Simulation summary

| Crystal | Symmetry | Case | Functional | Remark | Result | experimental value |
|---|---|---|---|---|---|---|
| Ti$_{4}$Fe | No. 87 | - | BEEF-vdW | - | electronic DOS in a window of about ±0.2 eV centered on the Fermi energy 1.346 states/eV per atom | - |
| Ba$_{3}$S$_{2}$Te | No. 164 | - | DFT-PBEsol | - | density 4.803 g/cm3; mean nearest-neighbour (NN) spacing 3.231 Å; lattice parameter a 4.605 Å; lattice constant c 11.37 Å; average distance from the Ba site to its 6 nearest neighbors 3.267 Å | - |
| AgI | No. 164 | - | r2SCAN+rVV10 | - | V/N 31.9 Å3/atom | AgI (P6mm): volume = 34.45 Å³/atom (diffraction) |
| ordered InGa$_{0.5}$Al$_{0.5}$O$_{3}$ | No. 187 | - | PBE0-1/3 | - | calculated lowest direct bandgap 5.362 eV | - |
| BaZnBO$_{3}$F | No. 174 | - | HSE06+BSE | - | n(589 nm) with excitonic effects 1.803 | - |
| hcp Ru | P63/mmc | +3% uniaxial strain along [11-20] | EAM (force field) | - | lowest zone-center optical phonon frequency (negative if imaginary) 183.1 cm^-1 | - |
| Hf$_{2}$TiAl | No. 123 | - | DFT-PBEsol | - | lowest zone-center optical phonon frequency (negative if imaginary) 129.1 cm^-1; 300 K lattice-scattering resistivity in the basal plane 38.30 μΩ cm; ρ$_{ph}$(300 K) along c 39.54 μΩ cm; total EPC strength λ 0.418; electronic mean free path ℓ at 300 K 3.962 nm | - |
| Ba$_{3}$In$_{4}$O$_{9}$ | No. 148 | - | SCAN+rVV10 | - | CBM effective mass 0.27 mₑ | - |
| Zr$_{3}$SeS$_{5}$ | No. 146 | biaxially strained by +1% in the (0001) plane | DFT (LDA) | - | V/N 21.8 Å3/atom | - |
| Zn$_{2}$PBr | No. 122 | -1.5% [001] uniaxial strain, lateral dimensions fixed | DFT (r2SCAN) | - | E$_{strained}$ − E$_{unstrained}$ 1.237 meV atom⁻¹; axial stress under uniaxial loading (tensile positive) -1.134 GPa | - |
| BaPbBiTaO$_{6}$ | No. 8 | - | DFT (LDA) | doubtful | CBM effective mass 0.61 mₑ | - |
| WVRh$_{6}$ | No. 187 | - | HSE12 | - | calculated bandgap energy 0.00 eV | - |
| MgSc$_{2}$Se$_{4}$ | No. 121 | in the MgAl$_{2}$Se$_{4}$ lattice | GAM | - | lowest zone-center optical phonon frequency (negative if imaginary) 61.89 cm^-1; orientationally averaged electronic relative permittivity ε$_{r}$,∞ 5.785; orientationally averaged refractive index in the long-wavelength limit 2.405; optical birefringence (extraordinary minus ordinary) -0.065 | - |
| WAlO$_{4}$ | No. 65 | biaxially strained by +2.4% in the (010) plane | MACE-MPA-0 (machine-learned potential) | doubtful: it relaxed to a cell whose proportions differ from the given one's by over 8% | lowest zone-center optical phonon frequency (negative if imaginary) 75.72 cm^-1 | - |
| Co2NiAl3 | C2/m | - | DFT (r2SCAN) | - | V/N 11.8 Å3/atom | - |
| Ti2RhPtPb2 | P-6m2 | on the lattice of Ti2RhPtAl2 | rev-vdW-DF2 | - | electronic DOS in a window of about ±0.2 eV centered on the Fermi energy 0.660 states/eV per atom | - |
| AlAsSiSe | P3m1 | -1% uniaxial strain along [11-20] | rVV10 | - | lowest zone-center optical phonon frequency (negative if imaginary) 66.60 cm^-1 | - |
| CaYZn$_{4}$ | No. 71 | - | DFT-PBEsol | - | formation energy from the elements -0.33 eV per atom | - |
| Lu$_{4}$Se$_{3}$O$_{4}$ | No. 38 | - | OFR2 | - | V/N 16.7 Å3/atom | - |
| AlZn2AgSO3 | Cm | - | DFT (r2SCAN) | - | hole conductivity effective mass (directional harmonic mean) 2.425 mₑ; largest normal-mode wavenumber at the simulation cell's Brillouin-zone center 727.4 cm^-1; enthalpy of mixing ΔH$_{mix}$ from the I$\bar{4}$2m end members AgZn$_{2}$AlS$_{4}$ and AgZn$_{2}$AlO$_{4}$ 33.69 meV atom⁻¹ | - |
| Zr$_{5}$Si | No. 65 | - | DFT-PBEsol | - | electronic DOS in a window of about ±0.2 eV centered on the Fermi energy 1.338 states/eV per atom; direction-averaged Drude plasma frequency 3.153 eV; mean ρ$_{0}$ × λ over crystal directions 12.20 10⁻¹⁶ Ω m² | - |
| BaCa$_{2}$Mg$_{6}$Sb$_{6}$ | No. 162 | - | MS0 | - | calculated bandgap energy 1.22 eV | - |
| wurtz-stannite Cu$_{2}$ZnSiS$_{4}$ | - | - | hybrid DFT (HSE06) | - | calculated bandgap energy 2.68 eV | band gap = 3.25 eV (orthorhombic, wurtzite-derived) |
| NS$_{2}$ | No. 204 | - | r2SCAN+D3(BJ) | - | density 2.092 g/cm3; mean nearest-neighbour (NN) spacing 1.547 Å; lattice parameter a 9.062 Å; average first-shell bond length around the S site 1.547 Å | NS2 (phase not stated): density = 2.21 g/cm³ |
| GaAl$_{2}$P$_{2}$As | No. 156 | +2% uniaxial deformation along [11$\bar{2}$0] | GFN1-xTB (tight binding) | - | V/N 22.1 Å3/atom | - |
| ScAlN2 | P4/mmm | -1.2% biaxial strain in the (001) plane | PET-MAD-S 1.6 (machine-learned potential) | - | E$_{strained}$ − E$_{unstrained}$ 4.387 meV atom⁻¹; direction-averaged in-plane stress σ$_{ip}$ (positive for tension) -6.078 GPa | - |
| thortveitite (Sc$_{2}$Si$_{2}$O$_{7}$) | - | - | hybrid DFT (HSE06) | - | calculated bandgap energy 6.37 eV | - |
| Sr2GeAl7 | P-4m2 | - | SevenNet-0 (machine-learned potential) | without LO-TO splitting | top zone-centre optical mode 312 cm^-1 | - |
| Cs$_{2}$SiAsP | No. 46 | - | hybrid DFT (HSE06) | - | hole conductivity effective mass (directional harmonic mean) 0.774 mₑ; G$_{H}$ 8.82 GPa; polycrystalline Young's modulus (Hill) 22.42 GPa; largest normal-mode wavenumber at the simulation cell's Brillouin-zone center 470.8 cm^-1; enthalpy of mixing ΔH$_{mix}$ from the Ibam end members Cs$_{2}$SiP$_{2}$ and Cs$_{2}$SiAs$_{2}$ 2.390 meV atom⁻¹; ν$_{VRH}$ 0.270 | - |
| GaBAs2 | P-4m2 | at 6 GPa | hybrid DFT (HSE06) | - | calculated bandgap energy 1.09 eV | - |
| La2MnCoSi6 | Amm2 | -1.5% biaxial strain in the (001) plane | DFT-PBEsol | without LO-TO splitting | top zone-centre optical mode 408 cm^-1 | - |
| Zr$_{2}$Ti$_{2}$PbSb | No. 107 | - | DFT (LDA) | - | V/N 19.9 Å3/atom | - |